DFT results

| crystal | symmetry | system | method | remark | result | lab value |
|---|---|---|---|---|---|---|
| InP2Tl | #160 | -2% biaxial strain in the (11-20) plane | DFT-PBE | - | lowest ω_opt(Γ) (< 0 if imaginary) 40.32 cm⁻¹ | - |
| Se4SnTa | #187 | - | PBE+D3(BJ) | - | lowest ω_opt(Γ) (< 0 if imaginary) 23.35 cm⁻¹ | - |
| ilmenite-type GeMnO3 | #148 | -3.6% uniaxial strain along [0001], other dimensions held | revTPSS | - | total magnetic moment per atom 0.0 μ_B/atom | - |
| GeSi2Sn | #160 | -0.5% uniaxial strain along [11-20] | CHGNet 0.3.0 (machine-learned potential) | doubtful: it relaxed to a cell whose proportions differ from the given one's by over 8% | average volume per atom 25 Å^3/atom | - |
| reidite (ZrSiO4) | I41/a | +1% biaxial strain in the (100) plane | DFT-r2SCAN | - | hole effective mass (harmonic mean over directions) 1.475 m_0 | - |
| GePbSe3 | #156 | -3% biaxial strain in the (0001) plane | r2SCAN+rVV10 | doubtful: it relaxed to a cell whose proportions differ from the given one's by over 8% | average volume per atom 25 Å^3/atom | - |
| ZnCdSe2 | P3m1 | +3.6% biaxial strain in the (0001) plane | Stillinger-Weber (force field) | - | average volume per atom 26 Å^3/atom | - |
| AlCuF8K4 | #12 | - | DFT-PBEsol | - | lattice parameter a 14.01 Å; cell parameter along the b axis 3.825 Å; c-axis lattice parameter 8.564 Å; D_calc 3.040 g/cm³; average nearest-neighbor distance ⟨dNN⟩ 2.121 Å; β angle of the conventional unit cell 108.2 deg | - |
| BaNiO3-type BaSe3Zr | - | - | DFT-r2SCAN | - | formation energy from the elements -1.9 eV per atom | - |
| Cd3S2Se | #156 | -1% biaxial strain in the (0001) plane | Stillinger-Weber (force field) | - | average volume per atom 25 Å^3/atom | - |
| NVZr3 | #63 | - | DFT-PBE | - | total magnetic moment per atom 0.4 μ_B/atom | - |
| FeCoB2 | P21/m | -1% biaxial strain in the (100) plane | DFT-PBEsol | - | lattice parameter a 3.958 Å; cell parameter along the b axis 2.972 Å; c-axis lattice parameter 5.130 Å; D_calc 7.505 g/cm³; average nearest-neighbor distance ⟨dNN⟩ 1.945 Å; shortest Co–neighbor distance in the first coordination shell 2.079 Å | - |
| beta-Ta | P42/mnm | -1% biaxial strain in the (001) plane | SevenNet-0 (machine-learned potential) | - | elastic strain energy 2.261 meV/atom; average in-plane normal stress (+ tensile, − compressive) -1.955 GPa | - |
| In2SeTe | - | 2D sheet, -1.5% biaxial strain in its plane | DFT (LDA) | doubtful | electron affinity χ 4.5 eV | - |
| Co6LiP4 | #187 | - | SevenNet-0 (machine-learned potential) | - | formation energy from the elements -0.7 eV per atom | - |
| GePb3C3Sn | R3m | - | DFT-PBEsol | - | average volume per atom 21 Å^3/atom | - |
| AsGa | - | - | AM05 | - | average volume per atom 23 Å^3/atom | volume 22.59 Å³/atom (diffraction) |
| PtSe2 | - | 2D sheet | LAK | - | electron affinity χ 4.4 eV | - |
| In4SSe3 | #156 | - | GW (G0W0@PBE) | - | theoretical Eg (direct) 1.013 eV | - |
| Co7Ge6Ti4 | #229 | - | DFT (LDA) | doubtful: it includes the strain energy of another functional's geometry | formation energy from the elements -0.6 eV per atom | - |
| wurtzite InN | P63mc | -0.8% biaxial strain in the (0001) plane | DFT (LDA) | - | average volume per atom 15 Å^3/atom | unstrained InN (P63mc): volume 15.39 Å³/atom (diffraction) |
| PdSi4Ti2Zr | #6 | +3% uniaxial strain along [010] | PET-MAD-S 1.6 (machine-learned potential) | - | elastic strain energy 6.581 meV/atom; longitudinal stress in uniaxial tension (+) or compression (−) 4.349 GPa | - |
| BiCo5O12 | #12 | - | DFT (LDA) | - | total magnetic moment per atom 0.2 μ_B/atom | - |
| C2NbTa | #174 | - | PET-OMat-S (machine-learned potential) | without LO-TO splitting | ω_max(Γ) 740 cm⁻¹ | - |